Simulation summary

Ga3InNAs3 [Pmm2] was studied in HSE, where its E_form equals -0.2 eV/atom.
Within GGA-PBEsol, Cr₂Ta₂C₃ [C2/m, No. 12] (under biaxial strain of +2% in the (010) plane) is found to have an electronic density of states near the Fermi level (within about 0.2 eV) of 0.477 states/eV per atom, an E_strain of 14.86 meV/atom and a mean in-plane stress (negative in compression) of 10.84 GPa.
YTaO₄ [Cmc2₁, No. 36] was studied in GGA-PBEsol, where its mean atomic volume equals 13 Å^3/atom. Experiment gives YTaO4 (P2/c) a volume of 12.21 Å³/atom (diffraction).
Within r²SCAN, Hf₂Ti₂O [P4/mmm, No. 123] (under uniaxial strain of +2% in the [110] direction, other dimensions fixed) is found to have a computed bandgap energy of 0.0 eV.
Within rVV10, ordered In₀.₅Ga₀.₅S₀.₅Te₀.₅ [P3̄m1, No. 164] is found to have an E_form of -0.4 eV/atom.
Within HSE, C54 TiGe2 [Fddd] (-0.5% uniaxial strain along [001]) is found to have a computed bandgap energy of 0.0 eV. When unstrained TiGe2 (Fddd) is measured, the band gap is 0 eV (metallic, no gap).
Within AM05, Ac4N2S3 [C2/m] is found to have an electron effective mass m* of 0.93 m_e.
Within PBEsol+DMFT, Mn₂CrSn [F4̄3m, No. 216] is found to have a max. long-lived d moment (PM state) of 3.951 μB and a largest instantaneous d-electron local moment of 4.102 μB.
Within BEEF-vdW, Sr2CaPbTe4 [P2/m] is found to have a Debye temperature from elastic wave velocities of 195.5 K.
Zr₆PtSb₂ [P6̄2m, No. 189] (under biaxial strain of +3.6% in the (112̄0) plane) was studied in HSE (remark: without LO-TO splitting), where its top zone-centre optical mode equals 219 cm-1.
Within GGA-PBEsol, TiRh2 [Cmmm] (+0.5% biaxial strain in the (001) plane) is found to have a mean atomic volume of 14 Å^3/atom.
HfGaS [P4/nmm, No. 129] was studied in r²SCAN+rVV10, where its mean atomic volume equals 17 Å^3/atom.
Within HSE, SrPt₃Al₂ [P6/mmm, No. 191] is found to have an electronic density of states near the Fermi level (within about 0.2 eV) of 0.247 states/eV per atom.
La₃Tl₃S₃TeSe₂ [Cm, No. 8] was studied in PET-OMat-S (machine-learned potential), where its incompressibility equals 31 GPa.
Within MACE-MPA-0 (machine-learned potential), LaZrTaO₆ [P3̄1c, No. 163] is found to have a mean atomic volume of 15 Å^3/atom.
Within r²SCAN, BaYZn₄ [Immm, No. 71] is found to have a lowest Γ-point phonon frequency excluding acoustic modes (imaginary reported as negative) of 38.23 cm-1.